According to PET-OMat-S (machine-learned potential), AlTaO4 [C2/c] (remark: doubtful; without LO-TO splitting) has a highest optical phonon frequency at Γ of 798 cm^-1.
At the DFT (PBE) level, ordered SrZr0.5Ti0.5O3 [Amm2] (started as Amm2) shows a cell parameter a of 8.017 Å, a lattice constant b of 5.789 Å, a lattice parameter c of 5.860 Å, a mass density of 5.010 g/cm^3, an average nearest-neighbor distance of 2.079 Å and a smallest separation between any titanium atom and another atom of 1.856 Å.
According to DFT (PBE), Li2PbMgP2O8 [P-3] (-0.8% uniaxial strain along [11-20]) has a theoretical E_gap of 4.85 eV.
At the DFT (PBE) level, ordered GaAs0.2Sb0.8 [Imm2] (+0.75% uniaxial strain along [100]) shows a cell parameter a of 4.378 Å, a lattice constant b of 21.65 Å, a lattice parameter c of 6.077 Å, a mass density of 5.250 g/cm^3, an average nearest-neighbor distance of 2.620 Å and a min. Sb–1NN distance of 2.677 Å.
At the PET-MAD-S 1.6+D3(BJ) (machine-learned potential) level, γ-InSe [R3m] shows an atomic volume of 29.2 Å³ per atom.
At the HSE06@PBE level, a 2D sheet of ordered MoS0.5Se1.5 (+0.75% biaxial strain in its plane) shows a theoretical E_gap of 2.09 eV.
As measured, WO2 (P21/c) has a volume of 11.09 Å³/atom (diffraction). At the DFT (PBEsol) level, rutile WO2 shows an atomic volume of 10.9 Å³ per atom.
At the DFT (PBEsol) level, GeS [Fm-3m] (on the lattice of GeSe) shows an average nearest-neighbor distance of 2.780 Å and a S-site bond length averaged over the 6 nearest neighbours of 2.780 Å.
At the rev-vdW-DF2 level, Ga4Cl7 [R-3m] (at 2 GPa) shows a theoretical lowest direct band-gap energy E_dir of 3.077 eV.
At the DFT (r2SCAN) level, GaAsP2Se6 [P2_1] (-1% biaxial strain in the (100) plane) shows a theoretical lowest direct band-gap energy E_dir of 0.529 eV.
Measurements on Cd0.5Zn0.5S0.5Se0.5 (wurtzite, P63mc) find a band gap of 2.43 eV (film, 300 K, optical transmission). According to PBEsol+U, ordered Cd0.5Zn0.5S0.5Se0.5 [R3m] (-1% biaxial strain in the (0001) plane) has a theoretical lowest direct band-gap energy E_dir of 0.648 eV.
At the PBE0 level, Rb2NiTe2 [Immm] (+2% uniaxial strain along [010]) shows a theoretical lowest direct band-gap energy E_dir of 2.958 eV.
According to DFT (PBE), a 2D sheet of Bi3SbS6 (remark: doubtful) has an EA of 5.25 eV.
At the DFT (LDA) level, TiRuPt2Si8 [P2/m] (at 4 GPa) shows a D(E) averaged from about 0.4 eV below to about 0.4 eV above E_F of 0.393 states/eV per atom.
According to DFT (PBE), rock-salt AgCl [Fm-3m] has a hole effective mass m_h* harmonically averaged over directions of 0.703 m₀.
At the DFT (PBE) level, InGaSeTe [Ima2] (-0.75% biaxial strain in the (001) plane) shows a cell parameter a of 6.541 Å, a lattice constant b of 8.379 Å, a lattice parameter c of 8.456 Å, a mass density of 5.606 g/cm^3, an average nearest-neighbor distance of 2.719 Å and a min. Te–1NN distance of 2.678 Å.
According to DFT (PBEsol), GaAl2 [I4/mmm] (at 4 GPa) has an atomic volume of 15.7 Å³ per atom.
At the rev-vdW-DF2 level, SnGe3Se4 [Pm] (+1.5% biaxial strain in the (001) plane, other dimensions held) shows a hole effective mass m_h* harmonically averaged over directions of 0.522 m₀, an E_strained − E_unstrained of 2.857 meV/atom and a mean in-plane stress σ_∥ (positive = tensile) of 1.281 GPa.
According to PET-MAD-S 1.6+D3(BJ) (machine-learned potential), gamma-Sn3N4 has an atomic volume of 13.1 Å³ per atom.
According to SevenNet-0 (machine-learned potential), PtHgO2 [P2_1/c] (-1% uniaxial strain along [010]) (remark: doubtful: it relaxed to a cell whose proportions differ from the given one's by over 8%) has an atomic volume of 15.5 Å³ per atom.
At the DFT (PBE) level, cubic perovskite CsHgF3 (+1% biaxial strain in the (001) plane) shows a mass density of 6.282 g/cm^3, an average nearest-neighbor distance of 2.532 Å, a min. Cs–1NN distance of 3.307 Å, a longest Cs–neighbour distance in the first coordination sphere of 3.337 Å and a lattice strain Δd/d_0 of the (001) planes of -0.820 %.
According to DFT (PBE), HfNbO4 [P-4m2] (-3.6% uniaxial strain along [110], other dimensions held) (remark: doubtful) has an E_strained − E_unstrained of 20.70 meV/atom.
According to PET-OMat-S (machine-learned potential), ordered Ta0.5Nb0.5P [P-6] (remark: without LO-TO splitting) has a highest optical phonon frequency at Γ of 406 cm^-1.
As measured, unstrained NiF2 (P42/mnm) has a band gap of 9.0 eV. At the DFT (PBE) level, NiF2 [P42/mnm] (on the lattice of MnF2) shows a theoretical E_gap of 1.47 eV.